crystal, space group, system, method, remark, result, experiment
TiRhCoGe, R3m, -1.6% (0001) biaxial strain, GGA-PBEsol, -, lattice strain perpendicular to the (0001) planes 1.475 %, -
LaNiAl, P-62m, +2.4% (0001) biaxial strain, GGA-PBEsol, -, V/N 19.7 Å³/atom, -
Co6Zn2CdSi3, Cmmm, -, r²SCAN, "doubtful: a missing or small moment may come from starting with too little spin, or none", ΔEf -0.19 eV/atom, -
A15 V3Co, -, +1% (110) biaxial strain, MEAM (force field), -, E_strained − E_unstrained 2.190 meV/atom; direction-averaged in-plane stress σip (positive for tension) 2.713 GPa, -
LaAlH6, R-3m, -, PET-OMat-S (machine-learned potential), -, V/N 9.4 Å³/atom, -
Zr4MoCo, I422, -, WC, -, N(E) within ~0.2 eV of EF 1.274 states/eV per atom, -
SiS2, I4/mcm, -, HSE06+BSE, -, EB of the lowest-lying direct exciton 1.156 eV; 589 nm refractive index with excitonic contributions included 2.088, -
CsCl-type SrSe, -, -, HSE, -, calculated band gap Eg 2.18 eV, "SrSe (Fm-3m): band gap = 3.81 eV (single crystal, optical spectra)"
As2SSe2, R-3m, +2.4% uniaxial strain along [11-20], rev-vdW-DF2, -, E_strained − E_unstrained 3.730 meV/atom; tension-positive uniaxial stress 2.249 GPa, -
TaRh2Al5, Cm, -, r2SCAN+SOC, -, N(E) within ~0.2 eV of EF 0.307 states/eV per atom, -
In4AlP4Sb, Imm2, "+3% biaxial strain in the (001) plane, other dimensions held", HSE, doubtful, extinction coefficient κ (λ = 589 nm) 0.393, -
C10H10F6ClN2P, C2/m, +3% shear deformation between [100] and [010], HSE06+D3, -, hole effective mass (harmonic mean over directions) 7.210 m_e; E_strained − E_unstrained 0.117 meV/atom; shearing stress 0.038 GPa, -
Al3Te2Se2, C2/m, fixed Sc3Te2Se2 cell, HSE, -, calculated band gap Eg 0.00 eV, -
Ni2AgPb, Fm-3m, -, GGA-PBEsol, -, V/N 14.8 Å³/atom, -
SrZrN2, I-42d, -, r²SCAN, -, effective mass of electrons 0.56 m_e, -
LaPd2Al2, P4/nmm, +1.5% (001) biaxial strain, optPBE-vdW, doubtful, N(E) within ~0.2 eV of EF 0.663 states/eV per atom, -